Computed values

TiZr2N4 (Fd-3m, No. 227) was studied in DFT (r2SCAN), where its B0 equals 222 GPa.
Within DFT (r2SCAN), Sc2Rh3Cd2 (I4/mmm) is found to have a B0 of 118 GPa.
Within DFT (r2SCAN), Sc7SrAs4S4 (Cmmm, No. 65) is found to have a B0 of 87 GPa.
TiNiCu2 (Pmmn) was studied in DFT (r2SCAN), where its B0 equals 172 GPa.
Within DFT (r2SCAN), Sn6NiPr2 (Cmmm, No. 65) is found to have a B0 of 65 GPa.
Within DFT (r2SCAN), HfScN2 (P-3m1, No. 164) is found to have a B0 of 221 GPa.
NaSc9N9 (P4/mmm) was studied in DFT (r2SCAN), where its B0 equals 138 GPa.
Within DFT (r2SCAN), TiAlLaBaO6 (P4mm, No. 99) is found to have a B0 of 190 GPa.
Within DFT (r2SCAN), ordered ScHf0.5Ti0.5Ir2 (Pm, No. 6) is found to have a B0 of 195 GPa.
Within r2SCAN+rVV10, AgCuCdGeSe4 (I-4) is found to have a B0 of 62 GPa.
Within DFT (r2SCAN), Pa3Y4As7 (I4/mmm, No. 139) is found to have a B0 of 94 GPa.
Within r2SCAN+rVV10, Zn2Rh4Ni4CsAs4 (P4/mmm, No. 123) is found to have a B0 of 89 GPa.
Within DFT (r2SCAN), HfCu2K2Te4 (C2/m, No. 12) is found to have a B0 of 33 GPa.
ZrHfC (F-43m, No. 216) was studied in DFT (r2SCAN), where its B0 equals 142 GPa.
MgCl2·2H2O (C2/m) was studied in r2SCAN+rVV10, where its B0 equals 28 GPa.
RbMgAlP2 (P2/c) was studied in DFT (r2SCAN), where its B0 equals 44 GPa.
RaB2O4 (Pnnm) was studied in r2SCAN+rVV10, where its B0 equals 88 GPa.
Within DFT (r2SCAN), Cu5Ni11Ba4Cs4SiAs15 (P1, No. 1) is found to have a B0 of 49 GPa.
Within DFT (r2SCAN), Rh3Ni (Pm-3m, No. 221) is found to have a B0 of 255 GPa.
orthorhombic Ru2Si3 was studied in DFT (r2SCAN), where its B0 equals 217 GPa.
Within DFT (r2SCAN), Cd2O(CO3) (Pnma) is found to have a B0 of 79 GPa.
Within r2SCAN+rVV10, ordered In0.75Ga0.25Bi (P-43m, No. 215) is found to have a B0 of 23 GPa.
Sc2TaN3 (Pnma) was studied in DFT (r2SCAN), where its B0 equals 263 GPa.
Within DFT (r2SCAN), SnNi2Nd2 (Immm, No. 71) is found to have a B0 of 85 GPa.
Within DFT (r2SCAN), La2O3 (R-3m, No. 166) is found to have a B0 of 118 GPa. In the lab, La2O3 (P-3m1) shows a bulk modulus of 113 GPa (powder, high-pressure equation of state).
AcGe3 (P6_3/mmc, No. 194) was studied in DFT (r2SCAN), where its B0 equals 66 GPa.
Fe5As4 (I4/m, No. 87) was studied in DFT (r2SCAN), where its B0 equals 94 GPa.
ZnTi2Sb3 (Fmm2, No. 42) was studied in DFT (r2SCAN), where its B0 equals 78 GPa.
Within r2SCAN+rVV10, AgRhMg2Sb2 (P-42m, No. 111) is found to have a B0 of 79 GPa.
Within DFT (r2SCAN), Ta2Cu3O8 (P-1, No. 2) is found to have a B0 of 126 GPa.
Within DFT (r2SCAN), Ti2GeO6 (P-1, No. 2) is found to have a B0 of 77 GPa.
Within r2SCAN+rVV10, NiBa4Se3 (I4/mmm, No. 139) is found to have a B0 of 37 GPa.